Simulation summary

| crystal | space group | case | measured | theory | result |
|---|---|---|---|---|---|
| SrAg2IrF8 | P2/m | on the lattice of BaAg2IrF8 | - | DFT (LDA) | DOS within ~0.4 eV of EF 0.573 states/eV per atom |
| Tb2Ni2Sn | P4/mbm | - | a = 7.326, c = 3.717 Å (single crystal, single-crystal X-ray diffraction) | DFT-PBE | a-axis length 7.384 Å; lattice constant c 3.678 Å |
| Rb2Ag3CrO4 | Ibam | - | - | DFT-r2SCAN | largest local spin magnetic moment μ_spin 1.850 μ_B |
| NaCrHfTe4 | Cm | - | - | SevenNet-0 (machine-learned potential) | bulk modulus 20 GPa |
| Mo2IrCo | P4/mmm | - | - | r²SCAN+rVV10 | volume 13.7 A^3/atom |
| PdTa2Se6 | C2/m | - | - | r²SCAN+D3(BJ) | average nearest-neighbor distance at the 6-coordinate Ta site 2.594 Å |
| LiHfPtGa | F-43m | - | - | HSE12s | onset energy of strong light absorption (abs. coeff. 10/μm) 2.457 eV; R at 589 nm 43.01 %; optical constant n at 589 nm 4.811; imaginary part of the refractive index at 589 nm 0.000; optical constant n at 193 nm 2.112; imaginary part of the refractive index at 193 nm 3.018 |
| ErAgS2 | I41md | - | - | DFT-PBEsol | DOS within ~0.2 eV of EF 1.632 states/eV per atom; electron spin polarization in an energy window around EF -92.84 %; largest local spin magnetic moment μ_spin 2.613 μ_B |
| CdBi2S4 | R-3m | +1.5% uniaxial strain along [1-100] | - | r²SCAN+rVV10 | electron effective mass 0.24 m_0 |
| Ti8SiC3 | R-3m | - | - | AM05 | R at 589 nm 47.70 %; optical constant n at 589 nm 2.879; imaginary part of the refractive index at 589 nm 2.640; optical constant n at 193 nm 1.123; imaginary part of the refractive index at 193 nm 2.323 |
| HfSi5N8 | I-4 | - | - | DFT-PBEsol | electron effective mass 0.82 m_0 |
| beta-iron disilicide | - | at 6 GPa | FeSi2 (Cmce) at ambient pressure: hole mass = 0.9 m_e (multi-band fit to Udono's measured conductivity) | DFT-r2SCAN | reciprocal of the direction-averaged inverse hole effective mass 0.268 m_0 |